DFT results

Task: estimate the GLLB-SC result for wurtzite tin monocarbide.
Answer: calculated band gap 1.62 eV

When bulk TiSi2 (face-centred orthorhombic, Fddd) is measured, the band gap is 0 eV (a metal, no gap).
Task: estimate the PBEsol result for the (100) C54 titanium disilicide surface (Fddd) (6.0 Å thick).
Answer: calculated band gap 0.00 eV

Task: estimate the PBE result for the (110) surface of NaLiSe (F-43m) (9.2 Å film) (remark: doubtful: the cells may differ in a second way, such as a distortion that only some of them made, so their differences needn't come from the stated change).
Answer: calculated band gap 2.34 eV

As measured, CuGaSe2 (I-42d) has a band gap of 1.66 eV (bulk sample grown by CVD).
Task: estimate the PBE result for the (110) surface of chalcopyrite CuGaSe2 (I-42d) (3.9 Å film).
Answer: calculated band gap 1.93 eV

Task: estimate the LDA result for WMoO6 (Amm2) (remark: doubtful: the gap is so narrow that the bands may be crossed or inverted).
Answer: calculated band gap 0.07 eV

In experiments on ZnSnAs2 (I-42d), the band gap is 0.67 eV.
Task: estimate the HSE06 result for chalcopyrite zinc tin diarsenide.
Answer: calculated band gap 0.72 eV

Task: estimate the r²SCAN+rVV10 result for the (001) CoPtNi2Si4 surface (P2_1/m) (7.7 Å thick).
Answer: calculated band gap 0.00 eV

When Lu (P63/mmc) is measured, the band gap is 0 eV (a metal, no gap).
Task: estimate the PBE+SOC result for Lu (P63/mmc).
Answer: calculated band gap 0.00 eV

Experiment gives TiO2 (phase not stated) a band gap of 3.0 eV (bulk).
Q: What does rSCAN give for TiO2 (Pnma)?
A: The calculated band gap is 3.51 eV.

Task: estimate the HSE06 result for CsCaBrCl2 (P4/mmm).
Answer: calculated band gap 6.16 eV

Experimentally, SnSe2 (P-3m1) has a band gap of 0.97 eV (CdI2 type, single crystal, 300 K, indirect, forbidden transitions, optical absorption edge).
Q: What does r2SCAN give for 1T-stannic selenide (P-3m1)?
A: The calculated band gap is 0.61 eV.

Q: What does HSE06 give for calcium digermanide (CaGe2) (P-3m1)?
A: The calculated band gap is 0.00 eV.

Task: estimate the r2SCAN result for AlIn2GaN4 (Cm).
Answer: calculated band gap 1.21 eV

When bulk CrSiTe3 (layered rhombohedral R-3) is measured, the band gap is 0.4 eV (single crystal, 300 K, UV-visible absorption).
Task: estimate the HSEsol result for a 2D sheet of chromium silicon tritelluride (CrSiTe3) (R-3) (2-layer stack) (remark: doubtful: the step to a band edge, which was taken from another method's bands, may not hold here).
Answer: calculated band gap 0.93 eV

Task: estimate the r2SCAN result for the (100) TiMoC surface (I-4m2) (6.3 Å thick).
Answer: calculated band gap 0.00 eV

When bulk InN (phase not stated) is measured, the band gap is 0.7 eV (typical value).
Task: estimate the PBEsol result for the (110) rock salt indium mononitride surface (9.9 Å thick).
Answer: calculated band gap 0.00 eV

Q: What does PBE+D3(BJ) give for SnSiC2 (P6_3mc)?
A: The calculated band gap is 1.12 eV.

Task: estimate the HSE03 result for Sc4InN5 (R-3m).
Answer: calculated band gap 1.22 eV

Task: estimate the HSE06 result for the (11-20) SnSi2Ge3 surface (P3m1) (H-capped slab of thickness 8.0 Å).
Answer: calculated band gap 1.75 eV

Measurements on Mg3P2 (Ia-3) find a band gap of 1.6 eV (approximate value).
Task: estimate the PBE0@PBE result for trimagnesium diphosphide (Mg3P2) (P-3m1).
Answer: calculated band gap 2.48 eV

Task: estimate the LDA result for a 2D sheet of MnBi2S2Te2 (R3m) (2-layer stack).
Answer: calculated band gap 0.00 eV

Task: estimate the PBE+D3(BJ) result for MgCdZnO3 (Cmc2_1).
Answer: calculated band gap 1.03 eV

Task: estimate the PBE result for TiGeO4 (Cmmm).
Answer: calculated band gap 1.20 eV

Q: What does PBEsol give for ZrTaNb2N4 (P3m1)?
A: The calculated band gap is 0.00 eV.